First-principles data

BaSrTi2O6 [Fm-3m, no. 225], ε_biax = +0.5% in the (110) plane / DFT-PBE / volume per atom: 12.8 A^3/atom
B2 RuAl [Pm-3m, no. 221] / DFT-PBEsol / volume per atom: 13.2 A^3/atom; vs expt.: volume 13.39 Å³/atom (diffraction)
In3AlNSb3 [Pmm2, no. 25], ε_biax = +1% in the (001) plane / PBE+D3(BJ) / volume per atom: 28.2 A^3/atom
InLiO [P4/mmm, no. 123] / DFT (LDA) / volume per atom: 12.7 A^3/atom
Fe3CoNi8 [Pmmm, no. 47] / PET-OMat-S (machine-learned potential) / volume per atom: 11.0 A^3/atom
GeWO5 [I4mm, no. 107], at 3 gigapascals / PET-MAD-S 1.6 (machine-learned potential) / volume per atom: 15.6 A^3/atom
CoPd3Ni2Si3 [I-4m2] / DFT-PBEsol / volume per atom: 14.0 A^3/atom
In2PAs [P3m1] / PET-OMAD-S+D3(BJ) (machine-learned potential) / volume per atom: 26.0 A^3/atom